DFT results

| Compound | Symmetry | Case | measured | Theory | Remark | Result |
|---|---|---|---|---|---|---|
| GeGa2O4 | Ama2, orthorhombic | H-for-O substitution (site 1 of 3), on 1 of 24 sublattice sites | - | r²SCAN0 | - | calculated width of the largest electronic gap close to E_F 2.349 eV; calculated highest occupied to lowest unoccupied eigenvalue gap 2.340 eV; total magnetic moment per cell 1 μ_B; maximum spin magnetic moment on a single atom 0.082 μ_B |
| GaAl2P2Sb | Imm2, orthorhombic | - | - | r²SCAN+D3(BJ) | - | calculated width of the largest electronic gap close to E_F 1.087 eV; calculated highest occupied to lowest unoccupied eigenvalue gap 1.087 eV |
| BeAg2SnSe4 | I-4, tetragonal | Bi-for-Se substitution, on 1 of 16 sublattice sites | - | r²SCAN+D3(BJ)-ATM | - | calculated width of the largest electronic gap close to E_F 0.264 eV; calculated highest occupied to lowest unoccupied eigenvalue gap 0.264 eV |
| HfZr2SnSe8 | P-3m1 | Pb substituting for Sn, 1 in 4 | - | DSH | - | calculated width of the largest electronic gap close to E_F 0.550 eV; calculated highest occupied to lowest unoccupied eigenvalue gap 0.550 eV |
| aluminum oxide | Pm, monoclinic | Hg-for-Al substitution (site 6 of 6), on 1 of 12 sublattice sites | undoped Al2O3 (R-3c): band gap = 8.8 eV | WC | - | calculated width of the largest electronic gap close to E_F 2.574 eV; calculated highest occupied to lowest unoccupied eigenvalue gap 0.000 eV |
| ordered Mg0.2Hg0.2Zn0.6Te | Cm, monoclinic | - | - | hybrid DFT (HSE06) | - | calculated width of the largest electronic gap close to E_F 1.341 eV; calculated highest occupied to lowest unoccupied eigenvalue gap 1.341 eV |
| Ga2Se2Te | I41md | S substituting for Se, 1 in 12 | - | hybrid DFT (HSE06) | - | calculated width of the largest electronic gap close to E_F 2.603 eV; calculated highest occupied to lowest unoccupied eigenvalue gap 2.603 eV |
| monoclinic arsenic selenide | P21/c, monoclinic | - | optical gap = 2.0 eV (monoclinic, single crystal, 10 K, direct-transition fit to absorption edge) | DD-r²SCANH | - | calculated width of the largest electronic gap close to E_F 2.080 eV; calculated highest occupied to lowest unoccupied eigenvalue gap 2.080 eV |
| Mg4CdZnSe6 | P2/m, monoclinic | - | - | DD-RSH-CAM | - | calculated width of the largest electronic gap close to E_F 1.859 eV; calculated highest occupied to lowest unoccupied eigenvalue gap 1.859 eV |
| hexagonal Cs2NaGaF6 | - | Hg-for-Na substitution, on 1 of 4 sublattice sites | - | CAM-B3LYP | doubtful: the run may have ended in a false, metastable or unconverged electronic or spin state | calculated width of the largest electronic gap close to E_F 3.488 eV; calculated highest occupied to lowest unoccupied eigenvalue gap 0.000 eV; total magnetic moment per cell 0.500 μ_B; maximum spin magnetic moment on a single atom 0.257 μ_B |
| K8BC7 | C222, orthorhombic | pair in the close arrangement | - | r²SCAN+rVV10 | doubtful | calculated width of the largest electronic gap close to E_F 0.918 eV |
| tetragonal BaO2 | I4/mmm | Ti substituting for Ba, 1 in 8 | - | LDA+U+SOC | - | calculated width of the largest electronic gap close to E_F 2.227 eV; calculated highest occupied to lowest unoccupied eigenvalue gap 2.227 eV |
| ordered HfSnS2.5Se1.5 | Pm, monoclinic | - | - | DSH | - | calculated width of the largest electronic gap close to E_F 1.551 eV; calculated highest occupied to lowest unoccupied eigenvalue gap 1.551 eV |
| Sc2IrBiO8 | Cmmm | - | - | hybrid DFT (HSE06) | not the ground state | calculated width of the largest electronic gap close to E_F 1.615 eV; calculated highest occupied to lowest unoccupied eigenvalue gap 1.615 eV; maximum spin magnetic moment on a single atom 1.215 μ_B |
| LiBaAs | P-6m2 | Y substituting for Ba, 1 in 8 | - | hybrid DFT (HSE06) | - | calculated width of the largest electronic gap close to E_F 0.636 eV; calculated highest occupied to lowest unoccupied eigenvalue gap 0.235 eV; total magnetic moment per cell 1 μ_B; maximum spin magnetic moment on a single atom 0.080 μ_B |
| Ge6SSe2Te3 | P1, triclinic | neutral missing Te atom (site 1 of 3), supercell of 24 atoms | - | hybrid DFT (HSE06) | doubtful: the k-points may have missed a band edge, or a crossing of bands | calculated width of the largest electronic gap close to E_F 0.284 eV; calculated highest occupied to lowest unoccupied eigenvalue gap 0.284 eV |
| LaRuSbO6 | P312, trigonal | Fe-for-Ru substitution, on 1 of 6 sublattice sites | - | hybrid DFT (HSE06) | - | calculated width of the largest electronic gap close to E_F 0.710 eV; calculated highest occupied to lowest unoccupied eigenvalue gap 0.000 eV; total magnetic moment per cell 16 μ_B; maximum spin magnetic moment on a single atom 4.193 μ_B |
| karrooite (magnesium dititanate) | - | - | band gap = 3.4 eV (pseudobrookite) | DD-RSH-CAM | - | calculated width of the largest electronic gap close to E_F 6.030 eV; calculated highest occupied to lowest unoccupied eigenvalue gap 6.030 eV |
| trigonal silver fulminate (AgNCO) | R-3 | Sb substituting for C, 1 in 6 | - | GAM | - | calculated width of the largest electronic gap close to E_F 0.390 eV; calculated highest occupied to lowest unoccupied eigenvalue gap 0.390 eV |
| zinc(II) oxide | - | Te-for-Zn substitution, 12.5% Te substitution | undoped ZnO (P63mc): band gap = 3.3 eV (298 K) | DFT (PBEsol) | - | calculated width of the largest electronic gap close to E_F 0.781 eV; calculated highest occupied to lowest unoccupied eigenvalue gap 0.400 eV |
| Bi3SbSe3Te3 | Cm | Pb substituting for Bi (site 2 of 3), 1 in 9 | - | HSE06+D3(BJ) | - | calculated width of the largest electronic gap close to E_F 0.539 eV; calculated highest occupied to lowest unoccupied eigenvalue gap 0.000 eV |
| ZnMn2SnO6 | R3 | neutral Mn-on-Sn antisite, 40-atom cell | - | DFT (LDA) | - | calculated width of the largest electronic gap close to E_F 0.353 eV; calculated highest occupied to lowest unoccupied eigenvalue gap 0.314 eV |
| KAuBr6 | P-1 | Cs substituting for K, 1 in 4 | - | GW (G0W0@PBE) | - | calculated width of the largest electronic gap close to E_F 2.913 eV; calculated highest occupied to lowest unoccupied eigenvalue gap 2.913 eV |
| Ga6Se5S | - | sheet | - | HISS | - | calculated width of the largest electronic gap close to E_F 3.312 eV; calculated highest occupied to lowest unoccupied eigenvalue gap 3.312 eV |